Calculated properties

Formula; Symmetry; Case; Theory; Remark; Result; experiment
NaBZrO4; I-4; -; DFT-PBEsol; -; "hole eff. mass (directional harmonic avg.) 2.935 m₀; arithmetic mean of the Voigt and Reuss shear moduli 26.70 GPa; Hill Young's modulus E_H 68.50 GPa; elastic stiffness constant C11 100.4 GPa; elastic stiffness constant C12 31.47 GPa"; -
tetragonal ordered Ba₀.₅Ca₀.₅Mg; P4/mmm; -; MACE-MPA-0 (machine-learned potential); -; "elastic stiffness constant C44 19.84 GPa; polycrystalline Poisson's ratio ν (Hill average) 0.227; longitudinal sound speed in the polycrystalline material 3.825 km/s; polycrystalline shear wave velocity 2.273 km/s; elastic-constant Debye temperature T_D 226.2 K"; -
rhombohedral tellurium disulfide; R3̄m; -1% biaxial strain in the (0001) plane; vdW-DF3-opt2; without LO-TO splitting; maximum zone-center phonon frequency (no LO-TO splitting) 302 1/cm; -
cubic BNbO₄; F4̄3m; -; r2SCAN+D3(BJ); -; atomic volume 18.2 Å³/atom; BNbO4 (I41/amd): volume 8.81 Å³/atom (diffraction)
tetragonal HfVSn; I4/mmm; -; rev-vdW-DF2; -; DOS near E_F (about ±0.2 eV) 0.649 states/eV per atom; -
orthorhombic InSbS₃; Cmc2₁; -; rVV10; -; softest optical mode frequency at q = 0 (negative if unstable) 21.07 1/cm; -
TlLaF4; P4/mmm; -; RS-DDH; -; calculated lowest direct bandgap 6.714 eV; -
rhombohedral In₆NP₄As; R3; -; DFT-r2SCAN; -; "unit-cell parameter a 7.066 angstrom; c lattice constant 20.05 angstrom; mass per unit volume 5.183 g/cm³; mean nearest-neighbor separation 2.402 angstrom; smallest first-neighbour distance of phosphorus 2.511 angstrom; maximum distance from P to its first-shell neighbors 2.576 angstrom"; -
monoclinic ScAgSSe; Cm; -2% biaxial strain in the (010) plane; DFT-r2SCAN; -; "maximum distance from Ag to its first-shell neighbors 2.845 angstrom; lattice strain Δd/d_0 of the (010) planes 1.543 %"; -
monoclinic ordered PbS₀.₇₅Se₀.₂₅; C2/m; -; DFT-HSE06; -; calculated band gap 0.84 eV; -
tetragonal Ir₂AuZn₃; P4/mmm; -; DFT-r2SCAN; -; "unit-cell parameter a 3.092 angstrom; c lattice constant 8.888 angstrom; mass per unit volume 15.19 g/cm³; mean nearest-neighbor separation 2.607 angstrom; mean Au–neighbor distance (14 nearest neighbors) 2.867 angstrom"; -
orthorhombic Ca₂MgPAs; Cmc2₁; +2.4% biaxial strain in the (010) plane; DFT-PBEsol; without LO-TO splitting; maximum zone-center phonon frequency (no LO-TO splitting) 335 1/cm; -